{"formula": "1T-HfSe2", "sg": "P-3m1", "case": "at 4 GPa", "xc": "vdW-DF-C09", "remark": "without LO-TO splitting", "highest-frequency Γ mode without LO–TO splitting [cm-1]": 230}
{"formula": "Cd3ZnSe4", "sg": "P-43m", "xc": "PBE", "remark": "without LO-TO splitting", "highest-frequency Γ mode without LO–TO splitting [cm-1]": 180}
{"formula": "rhombohedral InBN2", "sg": "R3m", "xc": "PBEsol", "remark": "without LO-TO splitting", "highest-frequency Γ mode without LO–TO splitting [cm-1]": 1151}
{"formula": "orthorhombic ZrHfN", "sg": "Cmmm", "case": "+2% uniaxial strain along [010], other dimensions held", "xc": "PET-OMat-S (machine-learned potential)", "remark": "without LO-TO splitting", "highest-frequency Γ mode without LO–TO splitting [cm-1]": 496}
{"formula": "orthorhombic InAl3YN5", "sg": "Imm2", "xc": "MACE-MPA-0 (machine-learned potential)", "remark": "without LO-TO splitting", "highest-frequency Γ mode without LO–TO splitting [cm-1]": 670}
{"formula": "Al2NP", "sg": "P3m1", "case": "-2.4% uniaxial strain along [1-100]", "xc": "PET-OMAD-S (machine-learned potential)", "remark": "without LO-TO splitting", "highest-frequency Γ mode without LO–TO splitting [cm-1]": 625}
{"formula": "K3Cl2Br", "sg": "P-3m1", "case": "+2% biaxial strain in the (0001) plane, other dimensions held", "xc": "PBE", "remark": "without LO-TO splitting", "highest-frequency Γ mode without LO–TO splitting [cm-1]": 118}
{"formula": "tetragonal NbAs", "sg": "I41md", "case": "on the lattice of NbP", "xc": "PBE", "remark": "without LO-TO splitting", "highest-frequency Γ mode without LO–TO splitting [cm-1]": 312, "measured": "unstrained NbAs (body-centred tetragonal, non-centrosymmetric (C4v), I41md): highest zone-centre phonon = 275 cm⁻¹ (single crystal, 300 K, Raman spectroscopy)"}
{"formula": "tetragonal NaAs", "sg": "P4/mmm", "xc": "PBE+D3", "remark": "without LO-TO splitting", "highest-frequency Γ mode without LO–TO splitting [cm-1]": 226}
{"formula": "orthorhombic PTaO4", "sg": "Cmmm", "xc": "PBEsol", "remark": "without LO-TO splitting", "highest-frequency Γ mode without LO–TO splitting [cm-1]": 766}
{"formula": "tetragonal NiPtZrSi2", "sg": "I-4m2", "xc": "MACE-MPA-0 (machine-learned potential)", "remark": "without LO-TO splitting", "highest-frequency Γ mode without LO–TO splitting [cm-1]": 471}
{"formula": "tetragonal AlCo2W", "sg": "P4/mmm", "case": "on the lattice of NbCo2Al", "xc": "MACE-MPA-0 (machine-learned potential)", "remark": "without LO-TO splitting", "highest-frequency Γ mode without LO–TO splitting [cm-1]": 267}